DFT results

[LDA] VPd2Au in R-3m: density of states within about 0.2 eV of the Fermi energy = 0.922 states/eV per atom, ⟨v_F⟩ = 4.033 10⁵ m/s
[GGA-PBEsol] zinc diphosphide (ZnP2) in R3m: atomic volume = 15 Å^3/atom [measured: ZnP2 (P41212): volume 19.99 Å³/atom (diffraction)]
[LDA] GeCl3F3Si in C2/m (remark: doubtful: it includes the strain energy of another functional's geometry): formation energy = -1.8 eV atom⁻¹
[rVV10] C2As4O4Se3 in C2/c (remark: doubtful): hole effective mass (harmonic mean over directions) = 1.039 m₀
[r2SCAN+D3(BJ)] NbSeS in P-3m1, P-3m1 order with 12% unlike pairs: mass per unit volume = 5.515 g/cm^3, mean nearest-neighbour distance = 2.535 Å, lattice constant a = 3.415 Å, lattice constant c = 24.32 Å
[r2SCAN+D3(BJ)] VSn2Se6 in C2/m, +1% uniaxial strain along [010]: distance from vanadium to the furthest atom in its first coordination sphere = 2.569 Å, mean transverse strain ε_trans = -0.344 %
[BEEF-vdW] LiZrCoPb in P4_2/mmc: net magnetic moment μ = 0.1 Bohr magnetons per atom
[WC] Sr2Cr3As2O2 in I4/mmm, spins ferromagnetic: net magnetic moment μ = 0.9 Bohr magnetons per atom
[EAM (force field)] Co2PtCu2 in R-3m: frequency of the lowest Γ-point optical mode (negative values denote imaginary frequencies) = 55.40 1/cm
[BLYP+U] KUF6 in R-3: net magnetic moment μ = 0.1 Bohr magnetons per atom
[HSE06] AuZnAs in P4/nmm: theoretical VBM–CBM gap = 0.0 eV
[r²SCAN] Al2W5 in R-3m: bulk elastic modulus = 223 GPa